Calculated properties

Mn2Cu2GeSb [Pmm2], +2% biaxial strain in the (100) plane by DFT-PBEsol => net moment 0.92 μB per atom
Fe₆ZnSi [P2/m], -0.8% uniaxial strain along [100] by DFT-PBE => calculated band gap 0.00 eV
Rb₂TlVF₆ [P-1] by PBE+U => energy of formation -2.96 eV per atom
ZrF₄ [P2/c] by HSE06@PBE => calculated band gap 8.34 eV
PbMg₅S₃Se₃ [Cm] by DFT (r2SCAN) => mean distance from the Mg site to its 4 nearest neighbours 2.533 Å
ZrSi₅N₈ [Pm] by GFN1-xTB (tight binding) => lowest optical phonon at the zone centre (negative if imaginary) 64.98 cm⁻¹
Cd₅S₄Se [Cm] by WC => energy of formation -0.64 eV per atom
CoPdSbAs [Pmm2], -1.2% biaxial strain in the (001) plane by DFT (r2SCAN) => density of states within about 0.2 eV of the Fermi level 0.533 states/eV per atom, energy relative to the unstrained cell 2.639 meV/atom, mean in-plane stress, positive in tension -2.039 GPa
YBO3 [Pm-3m] by DFT (r2SCAN) => density 5.913 g/cm³, mean distance to the nearest neighbour 1.874 Å, lattice constant a 3.462 Å, mean distance from the B site to its 6 nearest neighbours 1.731 Å
Si₃Ge₂Sn [P3m1], +1.5% uniaxial strain along [1-100] by GFN1-xTB (tight binding) => energy relative to the unstrained cell 1.257 meV/atom, uniaxial stress, positive in tension 1.194 GPa
WS₂, sheet by MS2 => calculated smallest direct gap 2.001 eV
Cu₂PbGeSe₄ [I-4] by DFT (r2SCAN) (remark: doubtful: the gap is so narrow that the bands may be crossed or inverted) => calculated band gap 0.14 eV
SnSi3C4 [P3m1], +3% biaxial strain in the (0001) plane, other dimensions held by HSE06@PBE => calculated smallest direct gap 3.536 eV
HfZr [R-3m], at 3 GPa by DFT-PBE => volume 22.2 Å³ per atom
HfZrO4 [I41/a] by DFT (r2SCAN) => lattice constant a 5.066 Å, lattice constant c 10.40 Å, density 8.302 g/cm³, mean distance to the nearest neighbour 2.052 Å, shortest distance from O to its first shell of neighbours 2.046 Å, longest distance from O to its first shell of neighbours 2.082 Å
ScLuAl₂O₆ [P-3m1] by MACE-MPA-0 (machine-learned potential) => shear modulus (Hill average) 97.75 GPa, Young's modulus (Hill average) 249.0 GPa, elastic constant C11 289.7 GPa, elastic constant C12 128.8 GPa, elastic constant C13 136.0 GPa, elastic constant C33 268.1 GPa
4H-SiC [P63mc] by DFT-PBE => volume 10.5 Å³ per atom [experimental value: SiC (24-layer polytype, R3m): volume 10.37 Å³/atom (diffraction)]
Mn₃Al₂Ge₄O₁₄ [P321] by PBE+U => largest spin moment on one atom 4.670 μB
GeO2 [C2221] by MACE-MPA-0 (machine-learned potential) => volume 17.3 Å³ per atom [experimental value: GeO2 (P42/mnm): volume 9.26 Å³/atom (diffraction)]
beta-Ge₃N₄ by DFT-PBEsol (remark: doubtful) => hole mass (harmonic mean over directions) 6.223 m_e
wurtzite ZnTe [P63mc] by DFT-PBE => calculated smallest direct gap 1.141 eV [experimental value: ZnTe (P63mc): band gap 2.3 eV (nanostructure, micro-photoluminescence of single nanowires at room temperature)]
CdGeAs₂ [Aem2], +1.6% biaxial strain in the (100) plane, other dimensions held by PET-MAD-S 1.6 (machine-learned potential) => energy relative to the unstrained cell 5.589 meV/atom, mean in-plane stress, positive in tension 2.100 GPa
Ga₈PAs₆Sb [Pmm2], +1% biaxial strain in the (001) plane by GFN1-xTB (tight binding) => volume 24.7 Å³ per atom
NaLaTi₂O₆ [P4/mmm] by DFT (LDA) (remark: doubtful) => hole mass (harmonic mean over directions) 1.204 m_e